First-principles data

According to PET-OMat-S (machine-learned potential), ZnCoF4 [Cmmm] has an atomic volume of 12.2 A^3/atom.

At the r²SCAN level, cubic TiO2 [Fm-3m, cubic] shows an atomic volume of 9.2 A^3/atom. Experimentally, TiO2 (P42/mnm) has a volume of 10.39 Å³/atom (diffraction).

According to r²SCAN, Ti2Nb3N5 [P-6m2] (+1.6% biaxial strain in the (0001) plane) has an atomic volume of 10.9 A^3/atom.

According to MACE-MPA-0 (machine-learned potential), Pb2ZnSSe2 [Cm] has an atomic volume of 29.1 A^3/atom.

According to PBE, InCuO [Cmme, orthorhombic] has an atomic volume of 18.6 A^3/atom.

According to SevenNet-0 (machine-learned potential), Co2AgTi [P-6m2, hexagonal] has an atomic volume of 14.0 A^3/atom.

According to PBE, Y2Ni3PCl [R3m, rhombohedral] has an atomic volume of 17.6 A^3/atom.

According to PBEsol, InGa4Sb5 [Cm] has an atomic volume of 29.7 A^3/atom.

At the rev-vdW-DF2 level, SnBi2Te4 [R-3m, rhombohedral] shows an atomic volume of 34.1 A^3/atom.

At the Stillinger-Weber (force field) level, Zn3SeTe2 [I-4m2, tetragonal] shows an atomic volume of 26.5 A^3/atom.

At the r²SCAN level, Cd2Sn2AsP3 [Cm] shows an atomic volume of 26.3 A^3/atom.

At the MEAM (force field) level, Mn2CoNi [Pmmm, orthorhombic] (biaxial ε_∥ = +2.4%, (010) plane) shows an atomic volume of 11.7 A^3/atom.

At the EAM (force field) level, AgCu3Al [R3m, rhombohedral] shows an atomic volume of 14.2 A^3/atom.

According to PBEsol, Mn4NiZn5 [Cmmm, orthorhombic] (biaxial ε_∥ = +2%, (001) plane) has an atomic volume of 12.5 A^3/atom.

At the PET-OMAD-S (machine-learned potential) level, YAgOSe [R3m, rhombohedral] (at p = 12 GPa) shows an atomic volume of 15.9 A^3/atom.

According to PBE, Hf2CSi [Pmmn, orthorhombic] has an atomic volume of 15.8 A^3/atom.

According to PBEsol, Y2Co2O3S3 [P-4m2] has an atomic volume of 14.6 A^3/atom.

At the PBE level, RuAl2 [I4/mmm, tetragonal] shows an atomic volume of 14.1 A^3/atom.

According to LDA, Sc2InAlN4 [P2/m] has an atomic volume of 10.6 A^3/atom.

According to PBE, DyTlSeTe [R3m, rhombohedral] has an atomic volume of 32.4 A^3/atom.

According to LDA, PtNi6CuAl8 [Pmmm, orthorhombic] has an atomic volume of 11.9 A^3/atom.

At the GFN1-xTB (tight binding) level, In4GaBN6 [Cm] shows an atomic volume of 14.1 A^3/atom.

At the PET-OMat-S (machine-learned potential) level, AuCuIn8 [C222, orthorhombic] (biaxial ε_∥ = -4.5%, (001) plane) shows an atomic volume of 24.4 A^3/atom.

At the LDA level, FeNiB2 [Pmn21, orthorhombic] shows an atomic volume of 7.5 A^3/atom.